DFT (PBEsol) gives S substituting for Se (3-fold site) in Ir3Te4Se4 (space group P-1) (1 in 12) a substitution energy of 0.1 eV.

DFT-LDA predicts that a 2D sheet of monoclinic Nb2W2MoS10 (space group Cm) (2 layers) has a work function of 6.2 eV.

DFT (PBEsol) predicts that the (010) facet of monoclinic ordered NiGe0.5Si0.5 (space group P21/m) (5.0 Å film) has a work function of 4.6 eV.

r2SCAN+D3(BJ) predicts that monoclinic Tl3AlGa2Se5Te (space group Cm) has a volume of 29 Å³/atom.

PW91 predicts that an indium substitutional on silicon in orthorhombic ordered Ge0.5Si0.5O2 (space group Cmmm) (1 in 4) (remark: doubtful: it includes the strain energy of another functional's geometry) has a substitution energy of 5.8 eV.

DFT-LDA predicts that a neutral indium vacancy defect in tetragonal Y2Tl5In (space group I4/mmm) (32-atom cell, from the pure elements) (remark: doubtful: it includes the strain energy of another functional's geometry) has a defect formation energy of 1.2 eV.

r2SCAN+rVV10 predicts that a bismuth substitutional on tin in vacancy-ordered double perovskite rubidium hexachlorostannate(IV) (1 in 4) has a net spin moment of the cell of 1 μB and a largest spin moment on one atom of 0.112 μB.

MACE-MPA-0 (machine-learned potential) predicts that rhombohedral LiCuBi2O6 (space group R32) has a volume of 13 Å³/atom.

WC gives the (11-20) facet of trigonal LiCuClBr (space group P3m1) (3.9 Å film) an ionization energy of 4.4 eV.

RPBE gives rhombohedral ordered AlP0.5As0.5 (space group R3m) a calculated band gap of 1.5 eV.

DFT (PBEsol) predicts that neutral antisite phosphorus on the nitrogen sublattice in trigonal In2AlNP2 (space group P3m1) (24-atom cell, from the pure elements) has a defect formation energy of -0.8 eV.

DFT (PBEsol) gives a magnesium substitutional on lithium (12-fold site) in tetragonal Li4CaN2 (space group I41/amd) (12.5% Mg) (remark: doubtful) a net spin moment of the cell of 0.140 μB and a largest spin moment on one atom of 0.017 μB.

PBE+D3(BJ) predicts that hexagonal BiVS4 (space group P-6m2) has a density of states within about 0.4 eV of the Fermi level of 0.676 states/eV per atom, a spin polarisation near the Fermi level of -10.03 % and a largest spin moment on one atom of 0.857 μB.

rev-vdW-DF2 gives a 2D sheet of monoclinic Fe2PAsSe6 (space group Cm) (2 layers) (remark: doubtful) a work function of 5.3 eV.

RPBE gives Ga substituting for Si in CePd2Si2 (space group I4/mmm) (under -1.6% of biaxial strain in the (001) plane, 1 in 10) (remark: doubtful: it includes the strain energy of another functional's geometry) a substitution energy of 0.6 eV.

DFT (r2SCAN) gives the (110) facet of indium(III) antimonide (4.6 Å film) an electron affinity of 3.7 eV. In the lab, it shows an electron affinity of 4.59 eV (single crystal, (110) face, photoelectric threshold minus gap).

DFT (r2SCAN) predicts that the (100) facet of orthorhombic Ag2PdSn (space group Pmmn) (7.0 Å film) has a mean distance to the nearest neighbour of 2.794 Å, a distance between the film's outermost nuclei of 4.891 Å and a shortest distance between two atoms of 2.705 Å.

HSE06@PBE predicts that the (110) facet of zinc blende Si0.5Ge0.5 (21.5 Å film, hydrogen-capped) has a calculated band gap of 1.4 eV. Measurements on Si0.5Ge0.5 (alloy, amorphous) find an optical gap of 1.45 eV (film, hydrogenated a-Si,Ge:H, about 50 at.% Ge, glow discharge, Tauc plot).

MACE-MPA-0 (machine-learned potential) gives O substituting for N (next to 3 Al and 3 Y) in YInAlN3 (space group P3m1) (1 in 12) a substitution energy of -2.9 eV.

DFT (r2SCAN) predicts that orthorhombic ordered W0.5Mo0.5Se2 (space group Pmma) has a calculated widest gap near the Fermi level of 0.875 eV and a calculated gap between filled and empty levels of 0.875 eV. Measurements on W0.5Mo0.5Se2 (monolayer, P63/mmc) find an optical gap of 1.57 eV (monolayer, 300 K, photoluminescence).

AM05 gives a neutral Se vacancy in Se (space group P3121) (27-atom cell, from the pure elements) (remark: doubtful: it includes the strain energy of another functional's geometry) a defect formation energy of 0.9 eV.

DFT (PBEsol) predicts that the (010) facet of thenardite (anhydrous sodium sulfate) (12.2 Å film) has a calculated band gap of 4.4 eV.

DFT (PBE) predicts that the (001) facet of tetragonal magnesium dicarbide (space group I4/mmm) (8.4 Å film) has an ionization energy of 6.8 eV.

DFT (PBEsol) predicts that the (100) surface of monoclinic CoGe (space group C2/m) (17.0 Å film) has a work function of 4.6 eV.